Simulation summary

crystal & symmetry & case & theory & remark & result & measured \\
\hline
ordered ZnS$_{0.75}$Se$_{0.25}$ & P3m1 & under 4.5 GPa & PBEsol & - & change in volume -5.206 % & - \\
RuCuAl$_{4}$ & P4/nmm & under biaxial strain of +2% in the (001) plane & PW91 & - & theoretical band gap 0.00 eV & - \\
SrRuO3 & I4/mcm & - & r2SCAN & - & density of states within about 0.2 eV of the Fermi level 0.255 states/eV per atom; spin polarisation near the Fermi level -87.26 %; largest spin moment on one atom 1.428 μB & SrRuO3 (perovskite, Pnma): ordered moment = 1.4 μB (for Ru, neutron diffraction) \\
ordered In$_{0.5}$Ga$_{0.5}$Se & - & 2D slab, strained +1.5% along both in-plane axes & PBE & doubtful & ionization energy 5.89 eV & - \\
Pb$_{2}$MgS$_{2}$Se & P$\bar{3}$m1 & - & LDA (VWN) & - & theoretical smallest direct gap 0.657 eV & - \\
AlCu2InO4 & P-3m1 & -1.6% biaxial strain in the (0001) plane & PBEsol & - & volume 11.5 Å³/atom & - \\
GaS & P-6m2 & - & PBE+D3(BJ) & - & lowest optical phonon at the zone centre (negative if imaginary) 24.13 cm⁻¹ & - \\
TiCoSi & Pnma & - & PBEsol & - & volume 12.6 Å³/atom & - \\
RuNiSi & F$\bar{4}$3m & - & SevenNet-l3i5 (machine-learned potential) & - & bulk modulus 323 GPa & - \\
ordered K$_{0.5}$Li$_{0.5}$Ta$_{0.5}$Nb$_{0.5}$O$_{3}$ & C2 & - & optB88-vdW & - & volume 13.8 Å³/atom & - \\
LiV$_{2}$O$_{4}$ & P2$_{1}$/m & uniaxially strained by -1.5% along [001] & PBEsol & - & density of states within about 0.4 eV of the Fermi level 0.526 states/eV per atom; spin polarisation near the Fermi level 83.46 %; largest spin moment on one atom 1.346 μB & - \\
SrHfCO & R3m & under biaxial strain of -2.4% in the (0001) plane & PBEsol & - & energy relative to the unstrained cell 17.14 meV/atom; mean in-plane stress, positive in tension -8.073 GPa & - \\
MgO & Fm-3m & -1.5% uniaxial strain along [110] & PBE+D3(BJ) & - & mean electron effective mass 0.35 m_e & - \\
LuScO$_{2}$I$_{2}$ & P4mm & - & optB88-vdW & - & theoretical smallest direct gap 2.637 eV & - \\
Fe$_{2}$CS & Pmc2$_{1}$ & - & PBE & - & density of states within about 0.2 eV of the Fermi level 0.445 states/eV per atom; spin polarisation near the Fermi level -8.65 %; largest spin moment on one atom 0.412 μB & - \\
Li$_{3}$AuF$_{4}$ & I4/mmm & - & PBE & - & formation energy -2.10 eV/atom & - \\
SnWO5 & C2 & - & PET-OMat-S+D3(BJ) (machine-learned potential) & - & bulk modulus 129 GPa & - \\
ordered Ba$_{0.5}$Sr$_{0.5}$ZrO$_{3}$ & Amm2 & - & LDA & - & theoretical band gap 3.20 eV & - \\
MgGePb$_{2}$N$_{4}$ & I$\bar{4}$ & - & PET-MAD-S 1.6 (machine-learned potential) & - & lowest optical phonon at the zone centre (negative if imaginary) 91.35 cm⁻¹ & - \\
Fe$_{7}$CoPdNi$_{5}$ & P4mm & under biaxial strain of -1% in the (001) plane & PBEsol & - & lattice constant a 2.489 Å; lattice constant c 24.94 Å; density 9.132 g/cm³; mean distance to the nearest neighbour 2.477 Å; shortest distance from Co to its first shell of neighbours 2.464 Å; longest distance from Co to its first shell of neighbours 2.489 Å & - \\
Na$_{2}$H$_{2}$SbI & Pm & - & PBEsol & - & formation energy -0.54 eV/atom & - \\
chalcopyrite CdSnAs$_{2}$ & - & - & r2SCAN & - & volume 28.4 Å³/atom & - \\
SnVGe2 & P-4m2 & on the lattice of SnSiGe2 & vdW-DF-cx & - & net magnetic moment 0.24 μB/atom & - \\
TaTi$_{3}$Si$_{4}$ & Pmmm & under biaxial strain of -1.2% in the (100) plane & PBEsol & - & density of states within about 0.2 eV of the Fermi level 0.559 states/eV per atom & - \\
HfTi3N2 & Amm2 & +1% uniaxial strain along [010] & PET-MAD-S 1.6 (machine-learned potential) & - & volume 13.1 Å³/atom & - \\
Ge$_{8}$Si$_{7}$C & Cm & under 4 GPa & PBEsol & - & density of states within about 0.4 eV of the Fermi level 0.082 states/eV per atom & - \\
ordered Hf$_{0.25}$Ti$_{0.75}$Si$_{2}$ & Amm2 & [100], [010] shear strain component = +4.5% & PET-OMAD-S (machine-learned potential) & - & energy relative to the unstrained cell 11.30 meV/atom; shear stress 5.597 GPa & - \\
Mg$_{2}$WB$_{6}$ & P6/mmm & under biaxial strain of +1% in the (0001) plane & PBEsol & - & density of states within about 0.2 eV of the Fermi level 0.255 states/eV per atom; mean in-plane stress, positive in tension 5.925 GPa & - \\
wurtzite BeO & - & (0001) plane strained biaxially by +1%, remaining dimensions unchanged & PBEsol & without LO-TO splitting & highest zone-center phonon frequency 857 cm-1 & unstrained BeO (bromellite, P63mc): highest zone-centre phonon = 1097 cm⁻¹ (Raman) \\
InTe & P6$_{3}$/mmc & - & r2SCAN+rVV10 & - & theoretical band gap 0.46 eV & InTe (P63/mmc): band gap = 1.8 eV (film, 2 layers, scanning tunnelling spectroscopy) \\
W$_{2}$MoSe$_{6}$ & - & 2D slab & GLLB-SC & - & theoretical smallest direct gap 2.189 eV & - \\
WMoS4 & - & sheet & PBE & without LO-TO splitting & highest zone-center phonon frequency 447 cm-1 & - \\